Computed values

r2SCAN predicts that Zr2MnGe2 (C2/m) has a volume of 18 A^3/atom. r2SCAN predicts that Rb2SbOF5 (I4mm) has a volume of 19 A^3/atom. r²SCAN+U gives Rb2Pu2F7 (Cmmm) a volume of 20 A^3/atom. r2SCAN predicts that Rb2LaNb2O7 (Cmcm) has a volume of 15 A^3/atom. r2SCAN gives CaMg2Ag3 (P4/mmm) a volume of 20 A^3/atom. r2SCAN gives Ba2ScO3Cl (P4/nmm) a volume of 19 A^3/atom. r2SCAN gives RbGa3P6O20 (C2221) a volume of 13 A^3/atom. Experiment gives it a volume of 13.16 Å³/atom (298 K, diffraction). r2SCAN gives Pr4(SeO3)2(SeO4)F6 (C2/c) a volume of 14 A^3/atom. Experiment gives it a volume of 14.25 Å³/atom (diffraction). r²SCAN+rVV10 predicts that Rb2N2Se (C2/c) has a volume of 26 A^3/atom. r2SCAN predicts that K4NpPu3O12 (C2/m) has a volume of 16 A^3/atom. r2SCAN predicts that La4PtGa (P21/m) has a volume of 32 A^3/atom. r2SCAN predicts that Ba2ZnRhO6 (Fm-3m) has a volume of 13 A^3/atom. r2SCAN gives Zr2ZnGe (P21/m) a volume of 19 A^3/atom. r2SCAN predicts that Ni8Sn2Sb (Immm) has a volume of 13 A^3/atom. r2SCAN predicts that La2Rh2AsPO2 (P4mm) has a volume of 18 A^3/atom. r2SCAN gives SrAl3Ge3 (R-3) a volume of 24 A^3/atom.